First-principles data

SevenNet-l3i5 (machine-learned potential) run on Al1 Ge2 O7 Sc1 in C2, no. 5 finished: lowest q = 0 optical phonon frequency ν_opt (minus sign if imaginary) = 59.22 cm⁻¹
PBEsol run on Ge1 Hf1 Se8 Si2 in Cmm2, no. 35 (remark: without LO-TO splitting) finished: highest phonon wavenumber at q = 0 (without LO–TO splitting) = 316 cm⁻¹
PBEsol run on Co1 Fe2 Ni1 P4 Pd4 in I-42m, no. 121 finished: near-Fermi-level density of states (DOS, window half-width ≈ 0.4 eV) = 0.399 states/eV per atom
r2SCAN run on SrZn2Ag3 in P6/mmm, on the lattice of SrMg2Ag3 finished: nearest-neighbor distance averaged over all atoms = 2.919 Å, mean bond length between the Zn site and its 6 nearest neighbours = 2.816 Å
rev-vdW-DF2 run on 3R-MoSe2 in R3m, +0.75% uniaxial strain along [11-20] finished: elastic strain energy = 0.524 meV per atom, stress along the uniaxial loading direction (positive for tension) = 1.174 GPa
r2SCAN run on Bi1 Cu2 In4 Sb1 Te4 in C222, no. 21 finished: lowest q = 0 optical phonon frequency ν_opt (minus sign if imaginary) = 30.96 cm⁻¹
HSE12 run on Cd2 Pd2 Sc1 in C2/m, no. 12 finished: atomic volume = 18.0 Å3/atom
HSE12s run on Al3 Cu1 Pt4 in P4/mmm, no. 123 finished: calculated E_gap = 0.00 eV
HSE06 run on L10 ZnPt finished: calculated E_gap = 0.00 eV
PBEsol run on potassium ozonide in P2_1, no. 4 finished: formation enthalpy = -0.64 eV per atom; vs observed: KO3 (I4/mcm): formation enthalpy = -260 kJ/mol, or -0.673 eV per atom (at 298.16 K)
rev-vdW-DF2 run on Hf1 Pt1 S2 in R-3m, no. 166 finished: near-Fermi-level density of states (DOS, window half-width ≈ 0.2 eV) = 0.653 states/eV per atom, mean Fermi velocity ⟨vF⟩ = 3.592 10⁵ m/s
optB88-vdW run on Ca2 Pb1 Sn3 Te6 in C2, no. 5 (remark: doubtful) finished: effective mass of electrons = 0.14 m_e
r2SCAN run on Ag2 V3 in Fmmm, no. 69 finished: atomic volume = 14.9 Å3/atom
PET-MAD-S 1.6+D3(BJ) (machine-learned potential) run on MgCd2S2Se in Imm2 (remark: without LO-TO splitting) finished: highest phonon wavenumber at q = 0 (without LO–TO splitting) = 344 cm⁻¹
PBEsol run on Hf3ZrTa4N4 in I4mm finished: polycrystalline longitudinal sound velocity = 5.240 km/s, speed of sound (shear waves, polycrystal) = 2.807 km/s, Debye temperature (elastic) = 387.9 K
HLE16 run on As1 Rb1 Se3 in Immm, no. 71 (remark: doubtful) finished: directional harmonic mean hole mass ⟨1/mh*⟩⁻¹ = 1.337 m_e
r2SCAN+D3(BJ) run on Br1 Cl2 I1 O4 Tl4 in Fmm2, no. 42 finished: theoretical density = 6.983 g/cm^3, nearest-neighbor distance averaged over all atoms = 2.384 Å, length of lattice vector a = 7.561 Å, unit-cell edge length b = 8.348 Å, unit-cell edge length c = 17.47 Å, average distance between Br and its 2 nearest neighbours = 2.748 Å
HSE06+D3(BJ) run on Br1 I1 in Cmcm, no. 63 (remark: doubtful: it relaxed to a cell whose proportions differ from the given one's by over 8%) finished: largest normal-mode wavenumber at the simulation cell's Brillouin-zone center = 178.6 cm⁻¹
PET-OMAD-S (machine-learned potential) run on Zr4SiC2P in P-6m2 finished: formation enthalpy = -1.03 eV per atom
GFN1-xTB (tight binding) run on MoWS6 in C2/m finished: near-Fermi-level density of states (DOS, window half-width ≈ 0.4 eV) = 0.540 states/eV per atom, Voigt–Reuss–Hill shear modulus = 43.08 GPa, isotropic Young's modulus in the Voigt–Reuss–Hill (VRH) scheme = 107.4 GPa, largest normal-mode wavenumber at the simulation cell's Brillouin-zone center = 446.5 cm⁻¹, ν_VRH = 0.246, polycrystalline longitudinal sound velocity = 5.025 km/s
PBEsol run on Al3 Cu1 Ti2 in R-3m, no. 166, (11-20)-plane biaxial strain: +2.25%, cell clamped out of plane (remark: without LO-TO splitting) finished: highest phonon wavenumber at q = 0 (without LO–TO splitting) = 516 cm⁻¹
r2SCAN run on As2 Cr1 Hf1 in P-3m1, no. 164, +1% (0001) biaxial strain finished: near-Fermi-level density of states (DOS, window half-width ≈ 0.4 eV) = 0.434 states/eV per atom, largest normal-mode wavenumber at the simulation cell's Brillouin-zone center = 243.3 cm⁻¹, largest single-site spin moment (m_max) = 3.180 Bohr magnetons, elastic strain energy = 2.071 meV per atom, half-trace of the in-plane stress tensor (compression negative) = 1.770 GPa
r2SCAN run on barium tetrafluorostannate in Amm2, no. 38 finished: lowest q = 0 optical phonon frequency ν_opt (minus sign if imaginary) = 90.81 cm⁻¹, relative permittivity εr (electronic contribution, averaged over directions) = 2.646, direction-averaged n(0) = 1.627
WC run on L12 TiCo3 in Pm-3m, no. 221 finished: magnetic moment per atom = 0.66 μB per atom